Simulation summary

With PET-OMat-S (machine-learned potential), we obtain for Ba4MgIn3 (R-3m) (remark: without LO-TO splitting) a highest Γ-point phonon frequency of 134 cm^-1.
With r²SCAN, we obtain for Pb2HgSTeSe (Cm) an electron band mass of 0.21 m₀.
With WC, we obtain for Al$_3$NiTi$_2$ (R$\bar{3}$m, No. 166) (constrained to the Hf$_2$NiAl$_3$ lattice) a density of states within about 0.2 eV of the Fermi energy of 0.997 states/eV per atom, a spin polarization near E$_F$ of -7.06 % and a largest local spin magnetic moment μ$_{spin}$ of 0.546 μ_B.
With SevenNet-0 (machine-learned potential), we obtain for CuPtO$_2$ (P2/m, No. 10) a volume of 12 Å³/atom.
With PET-OMAD-S (machine-learned potential), we obtain for V$_2$NbGe$_2$Si$_4$ (Fmm2, No. 42) a volume of 14 Å³/atom.
Calculations on Cu$_5$Co (Cmmm, No. 65) (at 5 GPa) with GGA-PBEsol yield an a-axis lattice constant of 3.547 Å, a b lattice parameter of 10.48 Å, a lattice parameter c of 3.509 Å, a ρ$_{calc}$ of 9.587 g cm⁻³, an average nearest-neighbour interatomic distance of 2.470 Å and an average distance from the Co site to its 12 nearest neighbors of 2.483 Å.
Calculations on PtPbO3 (Cmcm, #63) with HSE yield a ρ$_{calc}$ of 11.43 g cm⁻³, an average nearest-neighbour interatomic distance of 2.101 Å, an a-axis lattice constant of 3.200 Å, a b lattice parameter of 10.87 Å, a lattice parameter c of 7.522 Å and an average distance from the Pb site to its 8 nearest neighbors of 2.636 Å.
With HSE, we obtain for CuCoIrTi (F$\bar{4}$3m, No. 216) a density of states within about 0.2 eV of the Fermi energy of 0.622 states/eV per atom and a largest local spin magnetic moment μ$_{spin}$ of 1.724 μ_B.
When unstrained ZnKF3 (Pm-3m) is measured, the volume is 13.29 Å³/atom (diffraction). With GGA-PBEsol, we obtain for perovskite ZnKF$_3$ (under biaxial strain of +1.2% in the (110) plane) a volume of 14 Å³/atom.
Experiment gives GeO2 (rutile structure, P42/mnm) a density of 6.279 g/cm³ (298 K). With GGA-PBEsol, we obtain for GeO$_2$ (P2$_1$/c, No. 14) a ρ$_{calc}$ of 3.295 g cm⁻³, an average nearest-neighbour interatomic distance of 1.750 Å, an a-axis lattice constant of 14.06 Å, a b lattice parameter of 5.126 Å, a lattice parameter c of 18.06 Å and a lattice parameter β (conventional cell) of 103.5 deg.
With HSE, we obtain for NbKO$_3$ (Pm$\bar{3}$m, No. 221) a calculated direct gap E$_g$,dir of 3.557 eV and a median energy of optical transitions of 7.277 eV.
Calculations on PtLa$_2$O$_4$ (I4/mmm, No. 139) with PET-OMat-S (machine-learned potential) yield a volume of 15 Å³/atom.
With PET-OMat-S (machine-learned potential), we obtain for Mo$_2$TaCN$_2$ (P3m1, No. 156) a volume of 11 Å³/atom.
Calculations on Ir$_6$MnTi (P$\bar{6}$m2, No. 187) with SevenNet-0 (machine-learned potential) yield an enthalpy of formation of -0.4 eV/atom.
Experimentally, C4H10Cl2N6O4Zn (P21/c) has a volume of 10.23 Å³/atom (diffraction). With r²SCAN, we obtain for C4H10Cl2N6O4Zn (P21/c) a volume of 10 Å³/atom.
With GW (G0W0@HSE06), we obtain for W$_3$S$_2$Se$_2$Te$_2$ (P3m1, No. 156) a calculated VBM–CBM gap of 1.2 eV.
With r²SCAN, we obtain for ordered Cd$_{0.5}$Hg$_{0.5}$S$_{0.25}$Te$_{0.75}$ (P3m1, No. 156) (under biaxial strain of -0.5% in the (0001) plane) a lattice strain Δd/d$_0$ of the (0001) planes of 0.392 %.
Calculations on MoSnZrO$_6$ (Cm, No. 8) with HSE yield a net magnetization of 0.2 Bohr magnetons per atom.
Experiment gives RhMnP (P-62m) a bulk modulus of 213.5 GPa (high-pressure X-ray diffraction). Calculations on RhMnP (P$\bar{6}$2m, No. 189) with r²SCAN yield a bulk modulus of 166 GPa.
Calculations on BiCu$_2$LaO$_2$S$_2$ (Cmm2, No. 35) with GGA-PBEsol yield a volume of 16 Å³/atom.
Calculations on NbTiCr$_2$N$_4$ (P2/m, No. 10) (parallel spin alignment) with BEEF-vdW yield a density of states within about 0.4 eV of the Fermi energy of 0.421 states/eV per atom, a spin polarization near E$_F$ of -17.56 % and a largest local spin magnetic moment μ$_{spin}$ of 2.192 μ_B.
With r²SCAN, we obtain for MoRu (P-3m1) a ρ$_{calc}$ of 11.13 g cm⁻³, an average nearest-neighbour interatomic distance of 2.678 Å, an a-axis lattice constant of 2.730 Å, a lattice parameter c of 18.21 Å and an average distance from the Mo site to its 12 nearest neighbors of 2.805 Å.
Calculations on BiPbRb (P6$_3$mc, No. 186) (under biaxial strain of +1% in the (11$\bar{2}$0) plane) with PBE0 yield a calculated VBM–CBM gap of 1.0 eV.
Calculations on CdHgSe2 (P3m1) with GGA-PBEsol yield a volume of 29 Å³/atom.